DFT results

According to DFT (LDA), BaSrZrSnO6 (F-43m) (-1% biaxial strain in the (001) plane) has a calculated VBM–CBM gap of 4.73 eV.

At the DFT-r2SCAN level, Mg7ZnO8 (P2/m) shows an average volume per atom of 9.3 Å³ per atom.

According to DFT-PBE, Pd3Ni3Mn2N2 (P4mm) (+1.6% uniaxial strain along [001]) has an average volume per atom of 12.6 Å³ per atom.

According to DFT-PBE, rhombohedral BaTiO3 (+2% uniaxial strain along [0001], other dimensions held) has an average nearest-neighbor distance of 2.053 Å, a d_min(Ba–first shell) of 2.814 Å and a longest Ba–neighbour distance in the first coordination sphere of 3.049 Å.

According to DFT-PBE, RhCuAl (Fmmm) has a ΔH_f of -0.19 eV per atom.

At the SevenNet-0 (machine-learned potential) level, GaIn3O6 (R3) shows an average volume per atom of 12.4 Å³ per atom.

At the HSE03 level, CoNiTi2O6 (R3) (+3.6% uniaxial strain along [0001], other dimensions held) (remark: not the ground state) shows a largest atomic spin magnetic moment of 2.606 μB.

At the MACE-MPA-0 (machine-learned potential) level, GeSc2Se2Te2 (Imm2) (at 3 GPa) shows an average volume per atom of 25.3 Å³ per atom.

At the DFT-PBEsol level, Sr2RuNbO6 (C2/m) (+2% uniaxial strain along [010], other dimensions held) shows an average nearest-neighbor distance of 2.110 Å, a d_min(Nb–first shell) of 1.972 Å and a longest Nb–neighbour distance in the first coordination sphere of 1.992 Å.

At the SCAN level, KCrSe2 (R-3m) shows a net spin moment of 0.75 μ_B/atom. Measurements on it find a saturation moment per atom of 0.6825 μB (in a saturating field, 2 K, vibrating-sample magnetometry).

According to revTPSS, an atomically thin sheet of WMoO6 (+1.5% uniaxial strain along a shortest lattice vector) has an electron effective mass of 0.50 m0.

At the DFT-PBEsol level, Co3Cu (P-3m1) (-0.75% biaxial strain in the (11-20) plane) shows a mean density of states in a window of roughly ±0.2 eV centred on E_F of 0.767 states/eV per atom, a spin polarisation of the electronic states near the Fermi level of -56.42 %, a largest atomic spin magnetic moment of 1.559 μB, a strain energy E_s of 1.546 meV per atom and an average in-plane normal stress (+ tensile, − compressive) of -3.030 GPa.

According to DFT-PBEsol, WMo4C5 (Amm2) (-0.8% biaxial strain in the (001) plane) has a lattice parameter along the a axis of 2.788 Å, a lattice constant b of 14.35 Å, a lattice parameter c of 5.034 Å, a theoretical density of 10.35 g/cm3, an average nearest-neighbor distance of 2.170 Å and a d_min(W–first shell) of 2.168 Å.

At the DFT (LDA) level, wurtzite GaAs (P63mc) shows an average volume per atom of 22.5 Å³ per atom. When GaAs (F-43m) is measured, the volume is 22.59 Å³/atom (diffraction).

At the HSE03 level, MgZnO2 (P3m1) shows a calculated smallest direct gap of 3.076 eV. Measurements on MgZnO2 (alloy, P63mc) find a band gap of 4.5 eV (film).

At the DFT-PBEsol level, HfNb3Ge4 (Pmmn) shows a theoretical density of 9.192 g/cm3, an average nearest-neighbor distance of 2.645 Å, a lattice parameter along the a axis of 3.627 Å, a lattice constant b of 7.746 Å, a lattice parameter c of 9.615 Å and an average of the 12 shortest interatomic distances from the Ge site of 2.917 Å.

According to DFT-PBE, GeZnSSe (Pmm2) has a mean density of states in a window of roughly ±0.2 eV centred on E_F of 0.083 states/eV per atom.

At the DFT-HSE06 level, an atomically thin sheet of SnSSe shows a calculated smallest direct gap of 1.911 eV.

At the DFT-PBE level, ZrHfN2 (P-6m2) shows a calculated VBM–CBM gap of 0.00 eV.

According to DFT-PBE, TaCo2As12 (C2/c) has a lattice parameter along the a axis of 17.80 Å, a lattice constant b of 6.124 Å, a lattice parameter c of 11.42 Å and a lattice angle β of the conventional cell of 116.7 degrees.

According to DFT-PBE, YMg (Pm-3m) (on the lattice of YZn) has a C44 of 58.66 GPa, a polycrystalline Poisson's ratio ν (Hill average) of 0.303, a longitudinal sound speed in the polycrystalline material of 5.371 km/s, an isotropic aggregate V_S of 2.853 km/s and a Debye temperature (elastic) of 334.1 K.

At the DFT (LDA) level, VMnZn6 (P4/mmm) shows an average volume per atom of 12.5 Å³ per atom.

At the PET-OMat-S (machine-learned potential) level, InGa4AlSb6 (Cm) (+1.5% biaxial strain in the (001) plane) shows a strain energy E_s of 3.349 meV per atom and an average in-plane normal stress (+ tensile, − compressive) of 1.129 GPa.

According to PET-OMat-S (machine-learned potential), Rb2PtI6 (Fm-3m) has an average volume per atom of 42.5 Å³ per atom. Experimentally, it has a volume of 39.20 Å³/atom (diffraction).